First-principles data

Crystal; Space group; System; Functional; Theoretical band gap [eV]; observed
Au5Pt; P4/mmm; -; HSEsol; 0.00; -
NiAu2In; No. 123; on the lattice of PdAu2In; hybrid DFT (HSE06); 0.00; -
InAlN2; Pmc21; -0.8% biaxial strain in the (010) plane; HSE03; 2.33; Al0.5In0.5N (alloy, wurtzite, P63mc): optical gap = 2.56 eV (film, sputtered on sapphire, degenerate n-type 10^20-10^21 cm-3, Burstein-Moss shifted)
CdZnTe2; Pmm2; +2% biaxial strain in the (001) plane; RS-DDH; 1.60; -
Zr3Sc3Ru2Pd4; No. 139; -0.8% biaxial strain in the (110) plane; hybrid DFT (HSE06); 0.00; -
Ca4TeSI2; No. 10; -; DFT (r2SCAN); 0.00; -
B19 TiPt; -; +1.5% uniaxial strain along [001]; LAK; 0.00; -
In3S2; C2/m; -; vdW-DF-cx; 0.00; -
BeSe; No. 129; +1% uniaxial strain along [100]; DFT (LDA); 2.34; unstrained BeSe (F-43m): band gap = 4.0 eV
Zn2OSe; No. 156; at 1 GPa; r²SCAN+SOC; 0.00; -
KNaIn2IBr3; No. 6; -; hybrid DFT (HSE06); 3.23; -
Mg3ZnSe4; No. 166; -; HSEsol; 1.69; -
In3AlSb3As; No. 25; -; r²SCAN0; 1.28; -
Si6GeC5; No. 157; +4.5% shear strain between [1-100] and [0001]; DFT-PBEsol; 1.30; -
GaB5P6; No. 157; -; HISS; 2.06; -
Ba2RuRhGe2; No. 115; -0.5% uniaxial strain along [100]; hybrid DFT (HSE06); 0.00; -
Heusler NbCo2Al; Fm-3m; +1.6% biaxial strain in the (001) plane; hybrid DFT (HSE06); 0.00; -
ZrZnBi; No. 139; -; optB88-vdW; 0.00; -
Cu2CdSiS2TeSe; No. 1; -; DFT-PBEsol; 0.58; -
chalcopyrite CdGeAs2; No. 122; +1.2% shear strain between [001] and [110]; B1WC; 0.41; unstrained CdGeAs2 (I-42d): band gap = 0.57 eV
Na2Ca2AsP; P-4m2; -; HLE16; 2.79; -
ZrVO4; No. 7; -; TASK; 0.32; -
NbRh2Hg; No. 139; +2% biaxial strain in the (001) plane, other dimensions held; hybrid DFT (HSE06); 0.00; -
Ga4AlP5; Imm2; -; hybrid DFT (HSE06); 2.28; -